wurtzite GeC
functional: PET-OMat-S (machine-learned potential)
energy relative to the Cm structure: -319.8 meV/atom

beta-Si₃N₄, uniaxial [0001] strain of -0.8%
functional: GFN1-xTB (tight binding)
electron effective mass: 1.23 electron masses
expt.: Si3N4 (amorphous): electron mass = 0.5 m_e (film, approximate value)

GeSi2 [P3m1]
functional: PW91
volume: 21.5 Å³ per atom

WMoS2Te2 [P3m1]
functional: rVV10
lattice constant a: 3.400 Å
lattice constant c: 13.23 Å
density: 7.509 g/cm³
mean distance to the nearest neighbour: 2.560 Å

Ga3Nb3N8 [Pm], -2% biaxial strain in the (100) plane
functional: PBE
longest distance from Ga to its first shell of neighbours: 2.020 Å
strain normal to the (100) plane: 1.910 %

W₂Se₃S, two-dimensional structure
functional: r2SCAN
remark: without LO-TO splitting
highest zone-center phonon: 395 cm⁻¹

GeSe, two-dimensional structure, +3% in-plane biaxial strain
functional: PET-OMAD-S (machine-learned potential)
remark: without LO-TO splitting
highest zone-center phonon: 239 cm⁻¹

gamma-Ge3N4 [Fd-3m]
functional: r2SCAN
density: 6.542 g/cm³
mean distance to the nearest neighbour: 1.923 Å
lattice constant a: 8.224 Å
shortest distance from Ge to another atom: 1.896 Å
expt.: density = 6.57 g/cm³ (γ, spinel), a = 8.213 Å (powder, X-ray diffraction)

ScYN₂ [P4/mmm]
functional: PBEsol
remark: without LO-TO splitting
highest zone-center phonon: 527 cm⁻¹

rock salt TiN, uniaxial [001] strain of +3%
functional: GFN1-xTB (tight binding)
energy relative to the unstrained cell: 6.945 meV/atom
uniaxial stress, positive in tension: 7.285 GPa

Co₃PtSi₈ [C2/m], in the Co₃NiSi₈ lattice
functional: r2SCAN
density of states within about 0.4 eV of the Fermi level: 0.232 states/eV per atom

Hf₂ZrTiO₈ [Pmm2]
functional: SCAN
hole mass (harmonic mean over directions): 1.624 m_e

Sr5Ni14B10 [Fmmm]
functional: PBE
volume: 12.1 Å³ per atom

La8N4S3Se3 [Pm], -0.75% biaxial strain in the (001) plane
functional: PBEsol
longest distance from N to its first shell of neighbours: 2.414 Å
strain normal to the (001) plane: 0.614 %

GaAl₃N₄ [P-43m]
functional: PBE
formation energy: -1.12 eV per atom

Zn₃SeTe₂ [P3m1], -1% isotropic strain within the (0001) plane
functional: r2SCAN
volume: 26.2 Å³ per atom

W2MoS6 [P3m1], -3% biaxial strain in the (0001) plane
functional: PBE0@PBE
computed smallest direct gap: 3.314 eV

CdZn₃O₄ [Cm], uniaxial [100] strain of +1%
functional: PBE
volume: 13.5 Å³ per atom

ReMoO₆ [P4/mmm]
functional: PBE
volume: 13.7 Å³ per atom

Ni₂Si [P6₃/mmc], in the Ni₂Ge lattice
functional: LDA
magnetic moment: 0.00 μB per atom

Al₄SbAs₃ [P-43m], +0.75% isotropic strain within the (001) plane
functional: GFN1-xTB (tight binding)
lowest optical phonon at the zone centre (negative if imaginary): 13.19 cm⁻¹

SiGe [R-3m], -1.5% isotropic strain within the (11-20) plane
functional: GW (G0W0 from PBE)
computed band gap: 0.80 eV
expt.: Si0.5Ge0.5 (alloy, amorphous): optical gap = 1.43 eV (film, hydrogenated a-Si,Ge:H, about 50 at.% Ge, magnetron sputtered, Tauc plot)

Li₂BeSiO₄ [Pc]
functional: HSE06@PBE
computed band gap: 7.96 eV

AlB₇N₈ [Cm]
functional: mBJ
computed smallest direct gap: 3.785 eV

LaMn2Li3 [P6/mmm], -1.2% uniaxial strain along [1-100]
functional: PBEsol
magnetic moment: 0.00 μB per atom

orthorhombic InS [Pnnm], -1.5% isotropic strain within the (001) plane
functional: PBEsol
computed smallest direct gap: 1.287 eV
expt.: unstrained InS (orthorhombic, Pnnm): smallest direct gap = 2.58 eV (single crystal, 10 K, optical absorption)

TiMo [Cmmm], +3% uniaxial strain along [001]
functional: LDA
density of states within about 0.2 eV of the Fermi level: 1.226 states/eV per atom
mean Fermi velocity: 4.469 10⁵ m/s
uniaxial stress, positive in tension: 4.478 GPa

Mg2CdHgTe4 [Cm]
functional: PBEsol
volume: 33.7 Å³ per atom

Fe₃Si [Fm-3m]
functional: MS2
density of states within about 0.2 eV of the Fermi level: 0.793 states/eV per atom
mean Fermi velocity: 1.616 10⁵ m/s
spin polarisation near the Fermi level: 56.43 %
largest spin moment on one atom: 2.450 μB
expt.: ordered moment = 2.4 μB (for Fe)

CaMg₃O₈ [R-3]
functional: SevenNet-l3i5 (machine-learned potential)
remark: without LO-TO splitting
highest zone-center phonon: 946 cm⁻¹

hcp Ca, initial space group Cmcm
functional: PBEsol
computed band gap: 0.00 eV
expt.: Ca (fcc, Fm-3m): band gap = 0 eV (a metal, no gap)

Ba2TiNbO6 [P4/mmm], at 2.5 GPa
functional: AM05
density of states within about 0.2 eV of the Fermi level: 0.194 states/eV per atom